Computed values

When tetragonal CsK2SiF7 (P4/mbm) is calculated with r2SCAN+rVV10, the net moment is 0.00 μB/atom. When the trigonal K2Ba3F8 (01-11) surface (P-3m1) is calculated with r2SCAN+rVV10, the surface energy is 0.37 J/m2. We ran r2SCAN meta-GGA on orthorhombic Al3O4F (Cmcm) and found that its volume is 10.1 Å³/atom. When tetragonal Rb4Li3CuSe2S2 (P-4m2) is calculated with rev-vdW-DF2, the volume is 24.2 Å³/atom. We ran r2SCAN meta-GGA on orthorhombic Ta3Co6Ga2Al (Immm) and found that its bulk modulus is 217 GPa. When monoclinic Zn2Al2Te5 (C2) is calculated with a search for surface states (r2SCAN+rVV10) (remark: may differ on a face or cut of like energy), the theoretical part of the gap that surface states fill is 0.01 eV, the theoretical reach of filled surface states into the gap is 0.01 eV and the theoretical reach of empty surface states into the gap is 0.01 eV. We ran r2SCAN+U on LTT La2NiO4 and found that its energy of formation is -3.04 eV/atom. When monoclinic Li5Ag4CuSc6In4O20 (C2/m) is calculated with r2SCAN meta-GGA, the bulk modulus is 116 GPa. When the monoclinic PtZn3 (11-1) surface (Cm) is calculated with r2SCAN meta-GGA, the surface energy is 1.31 J/m2. When tetragonal GaTaO4 (I41md) is calculated with HSE06 hybrid DFT, the theoretical band gap is 4.03 eV. As measured, GaTaO4 (P2/c) has a band gap of 4.61 eV (powder, diffuse reflectance). We ran r2SCAN meta-GGA on hexagonal ScHf3N4 (P63/mmc) and found that its theoretical band gap is 0.00 eV. We ran r2SCAN meta-GGA on spinel MgSc2Se4 and found that its shear modulus is 23 GPa and its Young's modulus is 63 GPa.